{"compound": "InTe", "space_group": "Fm-3m", "system": "at 1 GPa", "method": "PBE+D3(BJ)", "remark": "without LO-TO splitting", "highest-frequency Γ mode without LO–TO splitting [1/cm]": 97}
{"compound": "AuCu₉Ga₂", "space_group": "P3m1, trigonal", "system": "-0.8% biaxial strain in the (0001) plane", "method": "DFT (PBE)", "average volume per atom [Å3/atom]": 13.4}
{"compound": "SiSn", "space_group": "Fm-3m", "method": "TPSS", "remark": "doubtful: it includes the strain energy of another functional's geometry", "heat of formation [eV per atom]": 0.33}
{"compound": "CrMoO₆", "system": "nanosheet", "method": "r2SCAN meta-GGA", "remark": "doubtful", "ionization energy [eV]": 9.10}
{"compound": "SnPb₇", "space_group": "Pmm2, orthorhombic", "method": "MACE-MPA-0 (machine-learned potential)", "heat of formation [eV per atom]": 0.27}
{"compound": "fcc gold", "measured": "shear modulus 27 GPa (polycrystal, pure, annealed), Young's modulus 74.5 GPa (electrodeposit), C11 186 GPa (fcc), C12 157 GPa (fcc)", "method": "DFT (PBEsol)", "density of states within about 0.2 eV of the Fermi energy [states/eV per atom]": 0.282, "average electron speed at the Fermi level [10⁵ m/s]": 13.42, "VRH shear modulus G [GPa]": 25.10, "isotropic Young's modulus in the Voigt–Reuss–Hill (VRH) scheme [GPa]": 71.91, "elastic stiffness c11 [GPa]": 195.9, "elastic stiffness c12 [GPa]": 168.1}
{"compound": "Ta3SnS8", "space_group": "Imm2", "method": "DFT-LDA", "heat of formation [eV per atom]": -1.07}
{"compound": "rock salt germanium telluride", "measured": "volume 27.16 Å³/atom (diffraction)", "method": "SevenNet-0 (machine-learned potential)", "average volume per atom [Å3/atom]": 27.1}
{"compound": "Na₄AsI", "space_group": "I4/mmm, tetragonal", "method": "PET-OMAD-S (machine-learned potential)", "average volume per atom [Å3/atom]": 31.1}
{"compound": "Sn₂HgSeTe₂", "space_group": "P3̄m1, trigonal", "system": "-1% biaxial strain in the (0001) plane", "method": "DFT (PBE)", "density of states within about 0.2 eV of the Fermi energy [states/eV per atom]": 0.414, "average in-plane stress (tensile positive) [GPa]": -0.494}
{"compound": "GaBAsSb", "space_group": "R3m", "method": "PET-OMat-S (machine-learned potential)", "heat of formation [eV per atom]": 0.07}
{"compound": "LaScSi", "space_group": "I4/mmm, tetragonal", "method": "DFT (PBEsol)", "average volume per atom [Å3/atom]": 24.3}
{"compound": "NbOs₂Al", "space_group": "Fm3̄m, cubic", "method": "MACE-MPA-0 (machine-learned potential)", "lowest ω_opt(Γ) (< 0 if imaginary) [1/cm]": 186.3}
{"compound": "Mn₂AgAl", "space_group": "P4/mmm, tetragonal", "system": "spins alternating (001) planes", "method": "DFT-LDA", "average volume per atom [Å3/atom]": 13.2}
{"compound": "ZrSSe", "system": "nanosheet", "method": "r2SCAN meta-GGA", "remark": "doubtful", "ionization energy [eV]": 6.20}
{"compound": "Co₃RuSi₄", "space_group": "R3, rhombohedral", "method": "DFT (PBE)", "density of states within about 0.2 eV of the Fermi energy [states/eV per atom]": 0.561, "DOS spin polarization near EF [%]": -49.01, "highest spin moment of any atom [Bohr magnetons]": 0.292}